{"compound": "Mg2RuSn", "space_group": "P63/mmc", "method": "DFT-PBEsol", "calculated bandgap energy [eV]": 0.00}
{"compound": "NbS2F2", "space_group": "P-1", "system": "neutral Nb vacancy, 30-atom cell", "method": "PBEsol0", "remark": "doubtful", "calculated maximum gap around the Fermi energy [eV]": 1.842}
{"compound": "Ag2CO3", "space_group": "P21/m", "method": "SevenNet-0 (machine-learned potential)", "V/N [Å3/atom]": 13.5, "observed": "volume = 12.57 Å³/atom (diffraction)"}
{"compound": "Ba4As", "space_group": "I4/m", "system": "neutral Ba interstitial, 25-atom cell, Ba-rich", "method": "DFT-HSE06", "remark": "doubtful: it includes the strain energy of another functional's geometry", "E_f [eV]": 2.19}
{"compound": "AuAg2In", "space_group": "I4/mmm", "system": "neutral vacant silver site (VAg), 36-site supercell, all Δμ = 0 relative to the elemental phases", "method": "DFT-PBEsol", "E_f [eV]": 0.55}
{"compound": "Cu2In3Ga", "space_group": "P-4m2", "system": "neutral indium antisite on the gallium site (InGa), 24-site supercell, all Δμ = 0 relative to the elemental phases", "method": "DFT-HSE06", "remark": "doubtful: it includes the strain energy of another functional's geometry", "E_f [eV]": 0.01}
{"compound": "SrRu2O6(11-20) slab", "space_group": "P-31m", "system": "10.5 Å slab", "method": "optB86b-vdW", "calculated bandgap energy [eV]": 0.00, "observed": "bulk SrRu2O6 (P-31m): band gap = 0.4 eV (single crystal, 10 K, Ru L3 RIXS)"}
{"compound": "MgTaRuIr(110) slab", "space_group": "F-43m", "system": "11.0 Å slab", "method": "DFT-HSE06", "calculated bandgap energy [eV]": 0.00}
{"compound": "HfFeRhAl(110) slab", "space_group": "F-43m", "system": "4.3 Å slab", "method": "DFT-PBEsol", "density of states within about 0.2 eV of the Fermi energy [states/eV per atom]": 0.981, "spin polarisation of the electronic states near the Fermi level [%]": -53.28, "maximum spin magnetic moment on a single atom [μB]": 1.326}
{"compound": "IrAl6Si2", "space_group": "P-62m", "system": "(10-10) surface, 17.3 Å film", "method": "DFT-r2SCAN", "mean nearest-neighbour (NN) spacing [Å]": 2.506, "slab thickness between the outermost nuclei [Å]": 15.60, "separation of the closest pair of atoms [Å]": 2.424}
{"compound": "Cs2CdNiF6", "space_group": "Fm-3m", "system": "zinc substitutional on cadmium (ZnCd), 1-in-4 replacement", "method": "DFT-r2SCAN", "remark": "not the ground state", "total spin magnetic moment of the cell [μB]": 8, "maximum spin magnetic moment on a single atom [μB]": 1.776}
{"compound": "LiZrNiIn", "space_group": "F-43m", "system": "neutral indium antisite on the nickel site (InNi), 32-site supercell, all Δμ = 0 relative to the elemental phases", "method": "r²SCAN+rVV10", "E_f [eV]": 2.68}